Computed values

formula, symmetry, method, remark, result, experiment
NaCl-type calcium monoselenide, -, r2SCAN+D3, -, lattice constant a 5.896 Å, a = 5.91 Å (rocksalt)
ScCu2, "I4/mmm, #139", LAK, -, lattice constant a 3.312 Å; lattice constant c 8.537 Å, -
cubanite (CuFe2S3), -, LAK, -, lattice constant a 6.352 Å; lattice constant b 11.301 Å; lattice constant c 6.573 Å, "a = 6.234, b = 11.12, c = 6.468 Å (diffraction, on the paper's own axes)"
B6P (boron subphosphide), "R-3m, #166", LAK, -, lattice constant a 5.995 Å; lattice constant c 11.891 Å, "a = 5.99, c = 11.84 Å (rhombohedral)"
rutile stannic oxide, "P4_2/mnm, #136", vdW-DF2, -, lattice constant a 4.897 Å; lattice constant c 3.298 Å, "a = 4.72, c = 3.16 Å (rutile type)"
MnSn2, I4/mcm, r2SCANh, -, lattice constant a 6.779 Å; lattice constant c 5.629 Å, "a = 6.659, c = 5.447 Å (C16)"
szomolnokite (FeSO4·H2O), "C2/c, #15", rVV10, -, lattice constant a 7.044 Å; lattice constant b 7.645 Å; lattice constant c 7.633 Å; cell angle β 116.34 degrees, "a = 7.086, b = 7.554, c = 7.78 Å (monoclinic kieserite type (alpha), single crystal, 293 K, C2/c setting, single-crystal XRD, on the paper's own axes)"
ThMn12-type titanium dodecaberyllide, -, AM05, -, lattice constant a 7.315 Å; lattice constant c 4.129 Å, "a = 7.36, c = 4.195 Å (ThMn12 type)"
Mo (molybdenum), -, rev-vdW-DF2, -, lattice constant a 3.148 Å, "a = 3.15 Å (bcc, 298 K)"
monoclinic KClO3, P21/m, PBE, -, lattice constant a 4.747 Å; lattice constant b 5.737 Å; lattice constant c 7.414 Å; cell angle β 110.47 degrees, "a = 4.657, b = 5.591, c = 7.099 Å (single crystal, single-crystal X-ray diffraction, on the paper's own axes)"
pyrite-type osmium(IV) sulfide, "Pa-3, #205", OFR2, -, lattice constant a 5.629 Å, "a = 5.63 Å (C2 (pyrite type), diffraction)"
VMoO5 (vanadyl molybdate), "P4/n, #85", r2SCAN0, -, lattice constant a 6.567 Å; lattice constant c 4.326 Å, "a = 6.608, c = 4.265 Å"
wolframite-type manganese(II) molybdate, -, RPBE, -, lattice constant a 4.826 Å; lattice constant b 5.935 Å; lattice constant c 4.997 Å; cell angle β 90.89 degrees, -
LiBa4Ga5Se12, "P-42_1c, #114", vdW-DF2, -, lattice constant a 14.173 Å; lattice constant c 6.738 Å, "a = 13.591, c = 6.515 Å (93 K, diffraction)"
Sc5Pb3, P63/mcm, HSE06, -, lattice constant a 8.492 Å; lattice constant c 6.188 Å, "a = 8.467, c = 6.158 Å (diffraction)"
orthorhombic tin(II) selenide, "Pnma, #62", HSE06+D3, -, lattice constant a 11.242 Å; lattice constant b 4.092 Å; lattice constant c 4.384 Å, "a = 11.507, b = 4.155, c = 4.447 Å (orthorhombic GeSe-type, Pnma setting, powder diffraction, on the paper's own axes)"
Lu5Si3, "P6_3/mcm, #193", PBE+D3, -, lattice constant a 8.131 Å; lattice constant c 6.050 Å, a = 8.241 Å (Mn5Si3 type)
Pt2Si (diplatinum silicide), "I4/mmm, #139", LAK, -, lattice constant a 3.982 Å; lattice constant c 6.001 Å, "a = 3.93, c = 5.92 Å (ZrH2 type)"
CoGa2O4, Imma, BLYP, -, lattice constant a 5.871 Å; lattice constant b 6.067 Å; lattice constant c 8.572 Å, -
Mn3O4 (trimanganese tetroxide), "I4_1/amd, #141", PBE+D3, D3 may have made this false, lattice constant a 5.728 Å; lattice constant c 9.433 Å, "a = 5.759, c = 9.46 Å (diffraction)"
Dy2S3 (dysprosium sesquisulfide), "Pnma, #62", AM05, -, lattice constant a 7.194 Å; lattice constant b 3.841 Å; lattice constant c 14.983 Å, "a = 7.284, b = 3.881, c = 15.143 Å (diffraction, on the paper's own axes)"
SrZrO3 (strontium zirconium oxide), "Pnma, #62", PBE+D3, -, lattice constant a 5.840 Å; lattice constant b 8.203 Å; lattice constant c 5.787 Å, "a = 4.101 Å (perovskite, on the paper's own axes)"
WOF4 (tungsten oxide tetrafluoride), "P-1, #2", HSEsol, it relaxed far from the starting structure, lattice constant a 5.763 Å; lattice constant b 8.998 Å; lattice constant c 9.130 Å; cell angle α 110.09 degrees; cell angle β 91.83 degrees; cell angle γ 90.97 degrees, -
Bi2MnTe4 (manganese bismuth telluride), "R-3m, #166", r2SCAN+D4, -, lattice constant a 4.317 Å; lattice constant c 41.935 Å, "a = 4.334, c = 40.931 Å (room-temperature powder XRD)"